Simulation summary

We ran HSE on ZnBe(CN2)2 (space group C222) and found that its theoretical band gap is 4.45 eV. We ran GGA-PBEsol on SrNi$_{2}$P$_{2}$ (space group No. 139) and found that its theoretical band gap is 0.00 eV. When SrNi2P2 (phase not stated) is measured, the band gap is 0 eV (a metal, no gap). We ran HSE on CsCuS$_{4}$ (space group No. 15) and found that its theoretical band gap is 2.28 eV. When MoO3 (space group Cc) is calculated with HSE, the theoretical least direct gap is 4.00 eV. Experimentally, MoO3 (orthorhombic alpha-MoO3, Pnma) has a smallest direct gap of 3.2 eV (nanostructure, diffuse reflectance spectroscopy).